{"compound": "rhombohedral Sc8CO3N4", "space_group": "R-3m, no. 166", "method": "r2SCAN meta-GGA", "average volume per atom [Å³/atom]": 11.4}
{"compound": "PtCu3", "space_group": "I4/mmm", "method": "r2SCAN meta-GGA", "average volume per atom [Å³/atom]": 12.5}
{"compound": "cubic CuPtMo3N", "space_group": "P2_13, no. 198", "method": "r2SCAN meta-GGA", "average volume per atom [Å³/atom]": 12.9}
{"compound": "quadruple perovskite Mn4Cu3PrO12", "space_group": "Im-3, no. 204", "method": "r2SCAN+U", "average volume per atom [Å³/atom]": 9.8}
{"compound": "tetragonal ZnRhSr2N", "space_group": "P4/mmm, no. 123", "method": "r2SCAN meta-GGA", "average volume per atom [Å³/atom]": 22.0}
{"compound": "monoclinic Zn2Ni5La5", "space_group": "C2/m, no. 12", "method": "r2SCAN meta-GGA", "average volume per atom [Å³/atom]": 21.8}
{"compound": "monoclinic Cr2P5O15", "space_group": "P2/c, no. 13", "method": "r2SCAN+U", "average volume per atom [Å³/atom]": 12.3}
{"compound": "monoclinic C14H15BrO", "space_group": "P2_1, no. 4", "method": "r2SCAN+rVV10", "average volume per atom [Å³/atom]": 9.4}
{"compound": "monoclinic V2FeTe4", "space_group": "C2/m, no. 12", "method": "r2SCAN meta-GGA", "average volume per atom [Å³/atom]": 24.2}
{"compound": "C6H5N3O", "space_group": "P21/c", "method": "r2SCAN+rVV10", "average volume per atom [Å³/atom]": 9.5, "experiment": "volume = 9.89 Å³/atom (100 K, diffraction)"}
{"compound": "CmPO4", "space_group": "P21/c", "method": "r2SCAN meta-GGA", "average volume per atom [Å³/atom]": 12.2}
{"compound": "orthorhombic Ni2MnMoP4", "space_group": "Pmm2, no. 25", "method": "r2SCAN meta-GGA", "average volume per atom [Å³/atom]": 13.0}
{"compound": "trigonal SnMg2Tl3Cl9", "space_group": "P-3m1, no. 164", "method": "r2SCAN+rVV10", "average volume per atom [Å³/atom]": 27.0}
{"compound": "rhombohedral VTa2Se2S4", "space_group": "R3m, no. 160", "method": "r2SCAN+rVV10", "average volume per atom [Å³/atom]": 19.9}
{"compound": "VPdAu", "space_group": "I4mm", "method": "r2SCAN meta-GGA", "average volume per atom [Å³/atom]": 15.6}
{"compound": "rhombohedral SnMnF6", "space_group": "R-3, no. 148", "method": "r2SCAN+U", "average volume per atom [Å³/atom]": 14.5, "experiment": "volume = 14.93 Å³/atom (diffraction)"}
{"compound": "orthorhombic Sn2CuEu", "space_group": "Cmcm, no. 63", "method": "r2SCAN meta-GGA", "average volume per atom [Å³/atom]": 24.4}
{"compound": "orthorhombic Ir2RhV", "space_group": "Amm2, no. 38", "method": "r2SCAN meta-GGA", "average volume per atom [Å³/atom]": 13.7}
{"compound": "tetragonal Cu8Ni4Sr", "space_group": "I4/mmm, no. 139", "method": "r2SCAN meta-GGA", "average volume per atom [Å³/atom]": 12.9}
{"compound": "tetragonal Ni6FeTi", "space_group": "P4/mmm, no. 123", "method": "r2SCAN meta-GGA", "average volume per atom [Å³/atom]": 11.1}
{"compound": "trigonal Sn23Co6Ho7", "space_group": "P-3m1, no. 164", "method": "r2SCAN meta-GGA", "average volume per atom [Å³/atom]": 22.0, "experiment": "volume = 21.85 Å³/atom (diffraction)"}
{"compound": "tetragonal Ir12Rh3Cr", "space_group": "P4/mmm, no. 123", "method": "r2SCAN meta-GGA", "average volume per atom [Å³/atom]": 14.0}
{"compound": "CaMg14CrO16", "space_group": "Pmmm", "method": "r2SCAN+U", "average volume per atom [Å³/atom]": 9.7}
{"compound": "hexagonal MnNbB", "space_group": "P-62m, no. 189", "method": "r2SCAN meta-GGA", "average volume per atom [Å³/atom]": 11.0}
{"compound": "orthorhombic InZn2Hf2", "space_group": "Cmmm, no. 65", "method": "r2SCAN meta-GGA", "average volume per atom [Å³/atom]": 18.3}
{"compound": "hexagonal Sn2V", "space_group": "P6_222, no. 180", "method": "r2SCAN meta-GGA", "average volume per atom [Å³/atom]": 20.7, "experiment": "Sn2V (Fddd): volume = 20.24 Å³/atom (diffraction)"}
{"compound": "hexagonal Mn12Sr2P7", "space_group": "P-6, no. 174", "method": "r2SCAN meta-GGA", "average volume per atom [Å³/atom]": 15.2}
{"compound": "orthorhombic Sn2SbTe4", "space_group": "Cmmm, no. 65", "method": "r2SCAN+rVV10", "average volume per atom [Å³/atom]": 33.0}
{"compound": "monoclinic RhLuF7", "space_group": "P2_1, no. 4", "method": "r2SCAN meta-GGA", "average volume per atom [Å³/atom]": 13.6}
{"compound": "hexagonal ordered Cr2Sn0.5Ge0.5N", "space_group": "P-6m2, no. 187", "method": "r2SCAN meta-GGA", "average volume per atom [Å³/atom]": 12.7}
{"compound": "monoclinic PbAg3F7", "space_group": "Cm, no. 8", "method": "r2SCAN meta-GGA", "average volume per atom [Å³/atom]": 14.8}
{"compound": "cubic N2H8PdCl6", "space_group": "Fm-3m, no. 225", "method": "r2SCAN+rVV10", "average volume per atom [Å³/atom]": 13.4}